Simulation summary

Compound, Space group, System, Method, Remark, Result, lab value
CsRbPb2I6, "P4/mmm, no. 123", 6 GPa, DFT (LDA), -, calculated band gap 0.49 eV, -
Lu2In3Zn3, "Pmm2, no. 25", -, DFT (LDA), -, calculated band gap 0.00 eV, -
ZrTi3Si2Ge2, "Pm, no. 6", -0.5% isotropic strain within the (001) plane, DFT (r2SCAN), -, lattice constant a 5.135 Å; lattice parameter b 3.652 Å; length of lattice vector c 7.308 Å; ρ_calc 5.647 g/cc; average nearest-neighbor distance 2.531 Å; minimum first-shell coordination distance d_min of Ge 2.457 Å, -
Sc2Al3BN6, "P3m1, no. 156", -, DFT-PBE, doubtful, electron band mass 2.06 m0, -
ordered W0.5Mo0.5N, "P3m1, no. 156", +1.2% isotropic strain within the (0001) plane, DFT (LDA), -, D(E) averaged from about 0.4 eV below to about 0.4 eV above EF 0.714 states/eV per atom, -
Sc2InAl2N5, "R-3m, no. 166", -1.2% isotropic strain within the (11-20) plane, DFT-PBE, -, length of lattice vector c 37.64 Å; ρ_calc 5.243 g/cc; average nearest-neighbor distance 2.137 Å; minimum first-shell coordination distance d_min of Sc 2.206 Å; distance from scandium to the furthest atom in its first coordination sphere 2.219 Å; perpendicular strain ε⊥ along the (11-20) normal 0.648 %, -
ordered Ga0.5Al0.5Sb, "Pmn2_1, no. 31", -, DFT (r2SCAN), -, calculated band gap 1.02 eV, -
PbTa2O6 (lead metatantalate), "Pnma, no. 62", -, DFT-PBEsol, -, volume 13.3 Å³/atom, -
CrN (chromium nitride), "P-6m2, no. 187", -, PET-OMAD-S (machine-learned potential), -, volume 7.8 Å³/atom, CrN (Fm-3m): volume = 8.92 Å³/atom (diffraction)
WMo2Al, "Ama2, no. 40", -, DFT (r2SCAN), -, volume 15.2 Å³/atom, -
CdZn5STe5, "P3m1, no. 156", -, DFT-PBEsol, doubtful: the gap is so narrow that the bands may be inverted, hole eff. mass (directional harmonic avg.) 0.232 m0, -
Sc3NiSi3, "C2/m, no. 12", -3% isotropic strain within the (001) plane, BLYP, -, calculated band gap 0.00 eV, -
Na4TeO5, P-1, at 12 GPa, DFT-PBE, -, electron band mass 0.48 m0, -
tausonite (STO), -, -1% [001] uniaxial strain, AM05, -, strain energy per atom 1.133 meV atom⁻¹; tension-positive uniaxial stress -3.087 GPa, -
Li4H3O3I, "P2_1/m, no. 11", -, HSE06@PBE, -, calculated band gap 5.45 eV, -
Sn2GeSeTe2, "P3m1, no. 156", -0.5% isotropic strain within the (0001) plane, DFT-PBEsol, -, calculated band gap 0.20 eV, -